Simulation summary

| Crystal | Symmetry | System | measured | Theory | Remark | Result |
|---|---|---|---|---|---|---|
| BiAsO4 (bismuth(III) arsenate) | #141 | - | - | hybrid DFT (HSE06) | - | theoretical bandgap energy 4.86 eV |
| HgPd2Mg | #123 | - | - | DFT (r2SCAN) | - | net spin moment 0.00 μB/atom |
| BiScN2 | R-3m | - | - | r2SCAN+rVV10 | without LO-TO splitting | highest phonon wavenumber at q = 0 (without LO–TO splitting) 534 cm^-1 |
| AlMg3Sr2 | #166 | - | - | DFT (r2SCAN) | - | volume 29.1 Å³ per atom |
| Pt3AgO6 | #65 | - | - | DFT (r2SCAN) | - | volume 11.7 Å³ per atom |
| CeOs4P12 | Im-3 | - | - | DFT (r2SCAN) | - | largest atom-resolved magnetic moment 0.49 μ_B; spontaneous magnetization 0.00 T; FM stabilisation energy against the most favourable competing order -11 meV per magnetic atom |
| Ga2ZnY2O7 | #186 | - | - | DFT (r2SCAN) | - | largest principal effective mass of holes 9.65 mₑ; energy separation between the highest and second-highest valence bands at the VBM k-point 0.04 eV; minimum energy separation to the next conduction band for states near the CBM 0.00 eV; minimum energy spacing between the highest and second-highest valence bands near the band edge 0.00 eV; energy of the lowest opposite-spin conduction state above the conduction band minimum 0.00 eV; energy separation between the VBM and the opposite-spin valence band edge 0.00 eV |
| Sr-hardystonite (strontium zinc silicate) | - | - | - | DFT (r2SCAN) | - | orientationally averaged coefficient of linear thermal expansion αL at 300 K from fully quasiharmonic r²SCAN calculations 9.2 ppm/°C; proportion of the positive part of the thermal expansion coefficient α at 300 K cancelled by phonons with Grüneisen parameter γ < 0, from the r2SCAN functional 0.0 % |
| Lu2CBr2 | #164 | - | - | a calculation of effective masses (r2SCAN on HSE06+D3's structure, without spin-orbit coupling) | - | average effective mass of holes 1.59 mₑ; DOS effective mass of electrons mde 1.44 mₑ; electron effective mass along the lightest direction (r2SCAN) 0.33 mₑ; heaviest principal electron mass 1.95 mₑ; interband spacing to the next-higher band at the electron band edge 3.82 eV; m*_DOS,h 2.92 mₑ |
| CaIrSn2 | Cmcm | - | - | DFT (r2SCAN) | - | ΔHf -0.63 eV per atom |
| Mg3Li4Na3Cl13 | #173 | - | - | DFT (r2SCAN) | - | ΔHf -2.05 eV per atom |
| Bi2Br3Cl3 | #155 | - | - | r2SCAN+rVV10 | - | theoretical bandgap energy 2.33 eV |
| CaCO3 (calcium carbonate) | #155 | - | CaCO3 (Pnma): highest zone-centre phonon 1575 cm⁻¹ (298 K, Raman spectroscopy) | DFT (r2SCAN) | without LO-TO splitting | highest phonon wavenumber at q = 0 (without LO–TO splitting) 1413 cm^-1 |
| YSi2 (yttrium disilicide) | #131 | - | YSi2 (orthorhombic, distorted ThSi2 type, Imma): density 4.5 g/cm³ | r2SCAN+rVV10 | - | ρ_calc 4.22 g cm⁻³; atomization energy per atom 5.24 eV per atom; D(EF) 0.526 per eV per atom |
| BiRb3O4 | #31 | - | - | r2SCAN+rVV10 | - | ΔHf -1.38 eV per atom |
| Rb2CdF4 | I4/mmm | gap: HSE06, wavelength: 589, thickness: 500 | - | r2SCAN+rVV10 | - | theoretical EP at the smallest direct gap 0.00 eV |
| In3La | #221 | - | - | DFT (r2SCAN) | - | r2SCAN resistivity of a square wire of width 8 nm at 300 K 33.0 uOhm cm |
| Au2Pd4YCa | #139 | - | - | DFT (r2SCAN) | - | ΔHf -0.78 eV per atom |
| Nb3Th2KO12 | #15 | window: 120 400 | - | DFT (r2SCAN) | - | Raman shift of the strongest line from 120 to 400 cm⁻¹ 292 cm^-1; Raman efficiency of the most intense line between 120 and 400 cm⁻¹ 115.4 10⁻⁹ per cm and steradian; differential Raman cross-section per unit volume summed over all non-LO lines between 120 and 400 cm⁻¹ 581.7 10⁻⁹ per cm and steradian; integrated intensity of the strongest Raman peak between 120 and 400 cm⁻¹ relative to the whole spectrum 8 %; maximum phonon frequency ω_max at the Gamma point (no NAC) 826 cm^-1 |
| CrO3 | Cmcm | - | - | the Bethe-Salpeter equation (on r2SCAN's bands) | - | BSE binding energy of the lowest singlet exciton 1.279 eV; E(first bright exciton) − E(S1) 531 meV; total oscillator strength of the lowest bright exciton 2.56 per nm³; singlet–triplet exchange splitting of the lowest exciton 457.0 meV |
| Ga3O3(BO3) | P63/m | - | - | DFT (r2SCAN) | - | volume 10.1 Å³ per atom |
| AuPd2H2 | #139 | - | - | DFT (r2SCAN) | - | ΔHf -0.04 eV per atom |
| Pt3SrSb | #107 | - | - | DFT (r2SCAN) | - | ΔHf -0.71 eV per atom |
| KAsP2O8 | #12 | - | - | DFT (r2SCAN) | - | volume 13.0 Å³ per atom |